Simulation summary

PET-OMat-S+D3(BJ) (machine-learned potential) run on KMnF3 (I4/mcm), +1.5% uniaxial strain along [001] (remark: not the ground state) finished: E_strain = 0.915 meV atom⁻¹, uniaxial normal stress (compression negative) = 1.277 GPa
r2SCAN+rVV10 run on niobium disulfide (NbS₂) (No. 166), -2% uniaxial strain along [11-20] finished: volume per atom = 19.8 Å^3/atom
GGA-PBEsol run on Ge₃SiZr₂ (No. 5) finished: volume per atom = 17.2 Å^3/atom
HSE06+D3 run on CI₂Sc₂ (No. 164), -0.5% biaxial strain in the (0001) plane finished: computed Eg (direct) = 1.949 eV, E_strain = 0.720 meV atom⁻¹, average in-plane normal stress (+ tensile, − compressive) = -0.945 GPa
r2SCAN meta-GGA run on Ru2Si3Ge (Pn-3m) finished: crystal density = 6.443 g cm⁻³, average nearest-neighbour interatomic distance = 2.468 Å, cell length a = 5.699 Å, ⟨dNN⟩ (Ru site, 8-fold coordination) = 2.468 Å
GGA-PBEsol run on BeF₄Li₂ (No. 121) finished: reciprocal of the direction-averaged inverse hole effective mass = 2.061 m_e
LDA (VWN) run on L10 iron palladium (No. 123), spins up-up-down finished: electronic density of states near the Fermi level (within about 0.4 eV) = 1.429 states/eV per atom, spin polarisation of the electronic states near the Fermi level = -8.56 %, maximum local spin moment = 2.747 μ_B, ΔE vs. the FM-start solution = 176.7 meV per Fe atom; vs lab value: FePd (P4/mmm): ordered moment 3.01 μB (for Fe, extrapolated from room temperature to 0 K, by neutron diffraction)
HSE06 hybrid DFT run on F₉GaSc₂ (No. 164), -3.6% uniaxial strain along [0001] (remark: doubtful: differences from other cells or methods may come from unequal k-meshes, smearings or other settings) finished: effective mass of electrons = 3.52 m_e
GGA-PBEsol run on CdHg₃STe₃ (No. 38), on the lattice of MgHg3STe3 finished: bulk modulus B0 = 46 GPa
r2SCAN+D3(BJ) run on TaHf2S2Se4 (Cm) finished: formation energy per atom = -1.41 eV atom⁻¹
HSE12s run on P (R-3m), started as R-3m finished: computed band gap = 0.00 eV; vs lab value: P (black phosphorus): band gap 0.3 eV (layered)
r2SCAN meta-GGA run on TiW₂ (No. 194) finished: volume per atom = 17.2 Å^3/atom
GGA-PBEsol run on FeIr2Zn (P4/mmm), +1% biaxial strain in the (001) plane finished: cell length a = 2.743 Å, lattice constant c = 7.027 Å, crystal density = 15.88 g cm⁻³, average nearest-neighbour interatomic distance = 2.585 Å, shortest center-to-vertex distance in the Zn coordination polyhedron = 2.683 Å, maximum distance from Zn to its first-shell neighbors = 2.743 Å
vdW-DF-C09 run on antiperovskite Co₃CuN finished: bulk modulus B0 = 226 GPa
PET-OMAD-S (machine-learned potential) run on cubic perovskite potassium niobate, +2% uniaxial strain along [001] finished: E_strain = 5.463 meV atom⁻¹, uniaxial normal stress (compression negative) = 6.733 GPa
GGA-PBEsol run on Ag9InSn2 (P-6m2) finished: formation energy per atom = 0.06 eV atom⁻¹